Ga3AlP2As2 (space group Cmm2) was studied in DFT-r2SCAN (remark: without LO-TO splitting), where its highest-frequency Γ mode without LO–TO splitting equals 421 cm⁻¹. Within PET-MAD-S 1.6 (machine-learned potential), InGaAlP3 (space group Cmc21, No. 36) is found to have a lowest ω_opt(Γ) (< 0 if imaginary) of 54.89 cm⁻¹, an average κL at 300 K of 27.13 W m-1 K-1 and an isotropic average of the lattice thermal conductivity tensor at 300 K in the absence of isotopic disorder of 27.37 W m-1 K-1. Within DFT-PBEsol, LaNiSb (space group F-43m, No. 216) (on the lattice of LuNiSb) is found to have a largest single-site spin moment (m_max) of 0.000 μB. Within DFT (LDA), Hg4S2SeTe (space group P3m1, No. 156) (remark: doubtful: it includes the strain energy of another functional's geometry) is found to have a heat of formation of -0.19 eV atom⁻¹. Within HISS, GeS2 (space group P3121, No. 152) (-1.5% biaxial strain in the (0001) plane) is found to have a volume per atom of 22.3 Å³ per atom. Experimentally, unstrained GeS2 (I-42d) has a volume of 22.88 Å³/atom (diffraction). Within DFT (LDA), YScCdAg (space group F-43m, No. 216) is found to have a heat of formation of -0.33 eV atom⁻¹. BeZnSnPbAs4 (space group I-4, No. 82) was studied in DFT-HSE06, where its hole effective mass (harmonic mean over directions) equals 0.092 mₑ and its formation energy referenced to the I-4 phases of BeZnSn2As4 and BeZnPb2As4 equals -2.673 meV atom⁻¹. Within SevenNet-l3i5 (machine-learned potential), L12 TiPd3 (+1.5% biaxial strain in the (111) plane) is found to have a volume per atom of 15.4 Å³ per atom. When unstrained TiPd3 (Pm-3m) is measured, the volume is 13.94 Å³/atom (diffraction). BaPtInSn2 (space group Imm2, No. 44) was studied in rev-vdW-DF2, where its volume per atom equals 28.2 Å³ per atom. TiMo2Al2 (space group P4/mbm) was studied in DFT-PBEsol, where its bulk modulus B0 equals 177 GPa. Within DFT-PBEsol, NaCuAl2Se4 (space group I-4, No. 82) is found to have a bulk modulus B0 of 54 GPa. Within PET-OMAD-S (machine-learned potential), Ca4PbTe5 (space group I4/mmm, No. 139) (+5.4% shear strain between [100] and [001]) is found to have a lowest ω_opt(Γ) (< 0 if imaginary) of 25.04 cm⁻¹. Au3Cu (space group Pmm2, No. 25) was studied in DFT-r2SCAN, where its electron-phonon interaction constant lambda equals 0.308 and its electron mean free path at 300 K equals 18.41 nm. Hf2TaSe4Te2 (space group P3m1, No. 156) was studied in r2SCAN+D3(BJ)-ATM, where its average DOS within approximately ±0.2 eV of the Fermi level equals 0.346 states/eV per atom. Ge3S5Se (space group R3, No. 146) was studied in r2SCAN+rVV10, where its density ρ equals 4.137 g/cm^3, its average nearest-neighbor distance equals 2.414 Å, its lattice parameter a equals 5.961 Å, its c lattice constant equals 17.89 Å and its average nearest-neighbor distance at the 6-coordinate Ge site equals 2.431 Å. Within DFT-PBEsol, HfTaNbRu3 (space group P4mm) is found to have a basal-plane ρλ of 10.76 10⁻¹⁶ Ω m², a ρ0λ along c of 8.500 10⁻¹⁶ Ω m², a νH of 0.350, a polycrystalline longitudinal sound velocity of 5.130 km/s, a vt (polycrystal) of 2.462 km/s and a θD from elastic constants of 328.2 K.